Calculations on Ti₂I₃Br₃ (Pm) (in the Zr₂I₃Br₃ lattice) with PBE+D3(BJ) yield a magnetization M of 0.11 μB/atom.

Calculations on Pb₃S₂Se (P-3m1) (under uniaxial strain of -0.75% in the [0001] direction) with PBE yield an elastic strain energy of 0.274 meV/atom and an axial stress under uniaxial loading (tensile positive) of -0.372 GPa.

With r²SCAN, we obtain for PtCuIn (F-43m) (remark: without LO-TO splitting) a highest Γ-point phonon frequency of 212 1/cm.

Calculations on AlB2N3 (P63mc) (+1% biaxial strain in the (0001) plane) with HSE06@PBE yield a calculated energy band gap of 5.31 eV.

With rSCAN, we obtain for AuBiSSe (R3m) (P = 3 GPa) a calculated energy band gap of 1.22 eV.

Calculations on Li4MnCo3O8 (R-3m) with HSE06 yield a calculated energy band gap of 0.00 eV.

Calculations on Cd₄HgS₅ (Imm2) ((001) biaxial strain, ε = +3%) with PET-MAD-S 1.6+D3(BJ) (machine-learned potential) yield an elastic strain energy of 4.469 meV/atom and an average in-plane stress (σ_xx + σ_yy)/2 (tensile > 0) of 0.965 GPa.

Calculations on Pb₂TiSiO₆ (Fm-3m) with PBEsol (remark: without LO-TO splitting) yield a highest Γ-point phonon frequency of 773 1/cm.

With r²SCAN+D3(BJ), we obtain for In2Ga6Se5S3 (P3m1) (-2.25% biaxial strain in the (0001) plane, other dimensions held) an elastic strain energy of 10.79 meV/atom and an average in-plane stress (σ_xx + σ_yy)/2 (tensile > 0) of -3.153 GPa.

With SevenNet-l3i5 (machine-learned potential), we obtain for KLaNb₂Se₆ (P4/mmm) a ΔE_f of -0.97 eV per atom.

With MACE-MPA-0 (machine-learned potential), we obtain for TiBiFe₂O₆ (R3) (under uniaxial strain of -0.8% in the [0001] direction) an elastic strain energy of 0.263 meV/atom and an axial stress under uniaxial loading (tensile positive) of -0.836 GPa.

With optB88-vdW, we obtain for a sheet of SnSSe (remark: doubtful) an ionization energy of 6.52 eV.

With PBEsol, we obtain for anatase TiO₂ (I4₁/amd) (remark: without LO-TO splitting) a highest Γ-point phonon frequency of 622 1/cm. In experiments on it, the highest zone-centre phonon is 639 cm⁻¹ (anatase, powder, Raman).

Calculations on Cd2ZnS2Se (P3m1) with PET-OMat-S (machine-learned potential) yield an isotropic shear modulus μ (Hill approximation) of 19.73 GPa, a polycrystalline Young's modulus (Hill) of 52.58 GPa, a C11 of 79.91 GPa, a C12 of 36.99 GPa, a C13 of 34.77 GPa and a C33 of 98.84 GPa.

With PBE+D3(BJ), we obtain for CdSnO₂ (I4mm) a volume of 18.9 Å³/atom.

Calculations on Zn₃SeTe₂ (P3m1) with HSEsol yield a calculated energy band gap of 1.45 eV.